1T-TaSe2; BEEF-vdW; lowest Γ-point phonon frequency excluding acoustic modes (imaginary reported as negative) 138.8 1/cm
monoclinic ordered InGaS2.5Se0.5 in C2, monoclinic, -3% [100] uniaxial strain; MACE-MPA-0 (machine-learned potential); lowest Γ-point phonon frequency excluding acoustic modes (imaginary reported as negative) 43.06 1/cm
rhombohedral CaPdAuGa in R3m, rhombohedral; HSE06; electronic density of states near the Fermi level (within about 0.2 eV) 0.379 states/eV per atom; mean Fermi velocity ⟨v_F⟩ 8.889 10⁵ m/s
monoclinic SiP in C2/m, monoclinic; r2SCAN+D4; cell volume per atom 20.7 Å³/atom [expt.: SiP (Cmc21): volume 20.64 Å³/atom (293 K, diffraction)]
trigonal Se in P3121, trigonal, +2% [0001] uniaxial strain; LDA (remark: doubtful: it relaxed to a cell whose proportions differ from the given one's by over 8%); strain energy E_s 2.244 meV/atom; stress along the uniaxial loading direction (positive for tension) 1.581 GPa
tetragonal Ti5TaIr2 in P-4m2, tetragonal; SevenNet-l3i5 (machine-learned potential); second-order elastic constant C44 32.26 GPa; Poisson's ratio from the Hill-averaged bulk and shear moduli 0.422; aggregate compressional wave velocity V_P 4.799 km/s; speed of sound (shear waves, polycrystal) 1.763 km/s; θ_D from elastic constants 236.2 K
sphalerite (ZnS), -2% [001] uniaxial strain; PET-OMat-S (machine-learned potential); cell volume per atom 20.1 Å³/atom [expt.: unstrained ZnS (F-43m): volume 19.09 Å³/atom (diffraction)]
trigonal ordered In0.25Ga0.75As0.25Sb0.75 in P3m1, trigonal, at the lattice parameters of InGa3PSb3; GAM; calculated band gap 0.00 eV
trigonal Na2ThBr6 in P-31m, trigonal; rVV10; bulk modulus K 14 GPa
LuCuIn3 in I4mm; PBEsol; bulk modulus K 72 GPa
rhombohedral Al7N2P4As in R3m, rhombohedral; r2SCAN; theoretical density 2.778 g cm⁻³; average nearest-neighbor distance ⟨d_NN⟩ 2.174 Å; a-axis lattice constant 3.677 Å; d_avg (Al site to first-shell neighbours) 2.252 Å
tetragonal CuGa3As2Se2 in P-4m2, tetragonal, under 4.5 GPa; PET-MAD-S 1.6 (machine-learned potential); cell volume per atom 21.1 Å³/atom